DFT results

1. GePt2SiTi2 in P-4m2, No. 115, +2.4% biaxial strain parallel to (001): r²SCAN average volume per atom 17.5 Å³/atom
2. C3GeSi2 in P3m1, No. 156: r²SCAN (remark: without LO-TO splitting) highest Γ-point phonon frequency 924 1/cm
3. S8TiWZr2 in C2/m, No. 12: GGA-PBEsol S-wave velocity of the polycrystalline material 2.605 km s⁻¹, elastic Debye temperature θ_D 316.6 K
4. PdS4Si in C2/m, No. 12: r2SCAN+rVV10 formation energy per atom -0.58 eV per atom
5. CdSe in P3221, on the lattice of HgSe: r2SCAN+D3(BJ) mean nearest-neighbor separation 2.697 angstrom, mean bond length between the Cd site and its 2 nearest neighbours 2.697 angstrom
6. WMo8 in I4/mmm, +3.6% biaxial strain in the (100) plane, other dimensions held: r²SCAN frequency of the lowest Γ-point optical mode (negative values denote imaginary frequencies) 107.2 1/cm
7. CaLu2Ru in P4/mmm, No. 123: PET-OMat-S (machine-learned potential) (remark: without LO-TO splitting) highest Γ-point phonon frequency 167 1/cm
8. ZnO in P63mc, -0.5% biaxial strain in the (11-20) plane: PET-MAD-S 1.6 (machine-learned potential) frequency of the lowest Γ-point optical mode (negative values denote imaginary frequencies) 29.64 1/cm
9. SiO2 (silica) in C2, No. 5, -1.5% [100] uniaxial strain: GGA-PBEsol frequency of the lowest Γ-point optical mode (negative values denote imaginary frequencies) 44.44 1/cm, ε_∞ (isotropic average) 2.063, mean long-wavelength refractive index 1.436; vs measured: unstrained SiO2 (amorphous): electronic permittivity = 2.25; unstrained SiO2 (cristobalite): refractive index = 1.487 (at 589 nm)
10. 2H-MoTe2 in P63/mmc, -1.5% uniaxial strain along [1-100]: r2SCAN0 theoretical energy gap 1.92 eV; vs measured: unstrained MoTe2 (2H (alpha), P63/mmc): band gap = 0.96 eV (77 K, scanning tunneling spectroscopy)
11. InGaAlBAs2N2 in P1: BLYP theoretical energy gap 0.00 eV
12. Cl4MgTl2 in C2/m, No. 12: GGA-PBEsol hole effective mass m_h* harmonically averaged over directions 0.948 m_0, VRH shear modulus G 10.59 GPa, VRH Young's modulus 26.53 GPa, Poisson's ratio (Voigt–Reuss–Hill average) 0.252, longitudinal sound velocity v_l (polycrystalline) 2.462 km s⁻¹, S-wave velocity of the polycrystalline material 1.417 km s⁻¹